According to r2SCAN+rVV10, SrB2O4 (Pbcn) has a bulk modulus K of 79 GPa.
According to r²SCAN, Pd6LaLiB (P42/mmc) has a bulk modulus K of 132 GPa.
At the r2SCANh level, Zn2Cd2PS2Br (P2221) shows a theoretical minimum direct band gap of 2.21 eV, a mass density of 4.58 g cm⁻³ and an energy relative to competing phases of 62 meV atom⁻¹.
At the r²SCAN level, Ni3AuN (P63/mmc) shows a magnetic moment per atom of 0.00 μB per atom.
At the HSE06 level, Zn3N2 (Ia-3) shows a theoretical minimum direct band gap of 0.88 eV and a mass density of 6.44 g cm⁻³. In the lab, Zn3N2 (Ia-3) shows a density of 6.22 g/cm³ (cubic, 298 K). In the lab, Zn3N2 (cubic anti-bixbyite, Ia-3) shows an optical gap of 1.32 eV (film, optical transmittance and reflectance).
At the r²SCAN level, CaSi2B2O8 (P-1) shows a bulk modulus K of 169 GPa. Measurements on CaSi2B2O8 (danburite, Pnma) find a bulk modulus of 113.6 GPa (single crystal, isothermal, K' fixed at 4, single-crystal X-ray diffraction).
According to r²SCAN, Ru2Fe3Si3 (P63/mcm) has a mass density of 7.36 g cm⁻³, a cohesive energy per atom of 5.31 eV/atom and a D(EF) of 0.452 per eV per atom.
At the r2SCAN+rVV10 level, Bi3Au2La5Sb2 (P-3m1) shows an average volume per atom of 31.3 Å³/atom.
According to r²SCAN, Sn2MgSrO6 (R-3) has an average volume per atom of 13.0 Å³/atom.
According to HSE06, RhScO3 (R3c) has a theoretical minimum direct band gap of 3.11 eV, a mass density of 5.93 g cm⁻³ and an energy relative to competing phases of 12 meV atom⁻¹.
According to r²SCAN, TiGeO4 (P2/c) has a bulk modulus K of 248 GPa.
At the r2SCAN+rVV10 level, Zn4(NH2)(OH)2F5 (Pm) shows a self-trapping energy of the hole polaron of 0.79 eV and a depth of the hole polaron level of 1.78 eV.
At the GGA-PBEsol level, NaReN2F (P4/mmm) shows a magnetic moment per atom of 0.00 μB per atom.
At the RPBE level, the (01-12) surface plane of Pd20Te7 (R-3) shows a H adsorption energy (RPBE) of -0.43 eV.
At the r²SCAN level, pyrite-type MgSe2 shows an average volume per atom of 22.5 Å³/atom.
According to r2SCAN+rVV10, BeZnSe2 (I-42d) has a magnetic moment per atom of 0.00 μB per atom.
At the GGA-PBEsol level, Sc9Pb2N6S2 (P-3m1) shows an average volume per atom of 14.5 Å³/atom.
At the r²SCAN level, CoHoC (P42/mmc) shows an average volume per atom of 14.9 Å³/atom.
At the HSE06 level, Ti2Ca3O7 (Cmc21) shows a formation energy from the elements of -3.23 eV/atom. In experiments on it, the formation enthalpy is -3999.1 kJ/mol (298 K).
At the r2SCAN+rVV10 level, BaLa2GeSe2 (Cmcm) shows an average volume per atom of 30.3 Å³/atom.
According to GGA-PBEsol, Nb3YO6 (Cm) has a mass density of 6.09 g cm⁻³ and an energy relative to competing phases of 14 meV atom⁻¹.
According to B3LYP, Sn12Ge11TeO48 (Cmmm) has a formation energy from the elements of -1.55 eV/atom.
At the r2SCAN+rVV10 level, Mo6AcLiSe6S2 (P1) shows a G of 43 GPa and a modulus of elasticity of 110 GPa.
At the r²SCAN level, Hf4KRbSb4ON (P2/m) shows a formation energy from the elements of -0.99 eV/atom.